## zinc metastannate [C2/m]
PBE results
enthalpy of formation: -1.50 eV per atom

## Ga2Sc3AlB2N8 [C2]
PBE results
enthalpy of formation: -0.95 eV per atom

## sulvanite-type copper tantalum selenide
PET-OMat-S (machine-learned potential) results
enthalpy of formation: -0.52 eV per atom

## ScIn3Si4O14 [C2]
PBE results
remark: doubtful: it includes the strain energy of another functional's geometry
enthalpy of formation: -2.47 eV per atom

## RbBS3 [P21/c]
PW91 results
remark: doubtful: it includes the strain energy of another functional's geometry
enthalpy of formation: -0.75 eV per atom

## Nb2MoCo9 [R3m]
PBEsol results
enthalpy of formation: -0.19 eV per atom

## HfTiGe2Si2 [C2]
PBE results
remark: doubtful: it includes the strain energy of another functional's geometry
enthalpy of formation: -0.43 eV per atom

## Ca4CTeI2 [C2/m]
PBE results
enthalpy of formation: -1.04 eV per atom

## WMoN2 [P3m1]
PET-OMAD-S (machine-learned potential) results
enthalpy of formation: -0.28 eV per atom

## Ta4NbWC2N4 [Imm2]
r2SCAN results
remark: doubtful: it includes the strain energy of another functional's geometry
enthalpy of formation: -0.98 eV per atom

## SnGe2SeTe2 [P3m1]
PBE results
remark: doubtful: it includes the strain energy of another functional's geometry
enthalpy of formation: -0.16 eV per atom

## FeNi2 [Pmmm]
PBEsol results
enthalpy of formation: -0.04 eV per atom

## Cd4S2TeSe [Pm]
PBEsol results
enthalpy of formation: -0.53 eV per atom

## Na4Mg4SbP3 [Cm]
BLYP results
remark: doubtful: it includes the strain energy of another functional's geometry
enthalpy of formation: -0.60 eV per atom

## Au3CuBi2In2Sn [P3m1]
PET-OMAD-S (machine-learned potential) results
enthalpy of formation: -0.05 eV per atom

## K2Ag4S3 [C2/m]
PBEsol results
enthalpy of formation: -0.50 eV per atom

## Al3InP2As2 [Pm]
PET-OMat-S (machine-learned potential) results
enthalpy of formation: -0.46 eV per atom

## RuPd4AlI2 [I4/mmm], atomically thin sheet, 1-layer
MACE-MPA-0 (machine-learned potential) results
remark: doubtful: it includes the strain energy of another functional's geometry
enthalpy of formation: -0.31 eV per atom

## HgZnSSe [P3m1]
PBEsol results
enthalpy of formation: -0.43 eV per atom

## Al2InGa3P6 [Cm]
PBEsol results
enthalpy of formation: -0.42 eV per atom

## Ba4ZnCd3O4Se4 [Pm]
PW91 results
remark: doubtful: it includes the strain energy of another functional's geometry
enthalpy of formation: -1.68 eV per atom

## rhombohedral lanthanum oxyfluoride
PBEsol results
enthalpy of formation: -3.89 eV per atom
experimental value: formation enthalpy -1211 kJ/mol (powder, 298 K, oxide melt drop solution calorimetry)

## ZrSn3O8 [I-42m]
revPBE results
remark: doubtful: it includes the strain energy of another functional's geometry
enthalpy of formation: -1.78 eV per atom

## Si2GeC [I212121]
PBEsol results
enthalpy of formation: 0.22 eV per atom